- copper tantalum oxide Cu₂Ta₄O₁₁ (#13): r²SCAN+U bulk modulus 192 GPa
- HfNb3C4 (P-3m1): DFT (PBEsol) bulk modulus 301 GPa
- iron cobalt aluminum boride Fe₂Co₇Al₂B₈ (#119): r2SCAN meta-GGA bulk modulus 254 GPa
- CrVO4-type indium phosphate: r2SCAN meta-GGA bulk modulus 101 GPa; vs observed: bulk modulus = 97 GPa (powder, synchrotron XRD in a diamond anvil cell)
- yttrium bismuth oxide Y₂BiO₂ (#139): r2SCAN meta-GGA bulk modulus 76 GPa
- MgBeSiS4 (I-4): r2SCAN meta-GGA bulk modulus 51 GPa
- barium strontium oxide Ba₂SrO₃ (#71): r2SCAN meta-GGA bulk modulus 80 GPa
- LiSiB6 (Imma): r²SCAN+rVV10 bulk modulus 164 GPa
- MgZnSi2P4 (Pc): r²SCAN+rVV10 bulk modulus 86 GPa
- zirconium oxide Zr₈O₁₅ (#1): r2SCAN meta-GGA bulk modulus 138 GPa
- MgBe₃Ge₄S₈Cl₈ (#9): r2SCAN meta-GGA bulk modulus 10 GPa
- Ba₄In₈AsP₇ (#156): r²SCAN+rVV10 bulk modulus 55 GPa
- rhenium aluminum silicide ReAlSi (#43): r2SCAN meta-GGA bulk modulus 229 GPa
- hafnium titanium nitride HfTiN (#65): r2SCAN meta-GGA bulk modulus 208 GPa
- In3As2P (I-4m2): r²SCAN+rVV10 bulk modulus 64 GPa
- Nb2MnCo2NiSb3 (Imm2): r2SCAN meta-GGA bulk modulus 147 GPa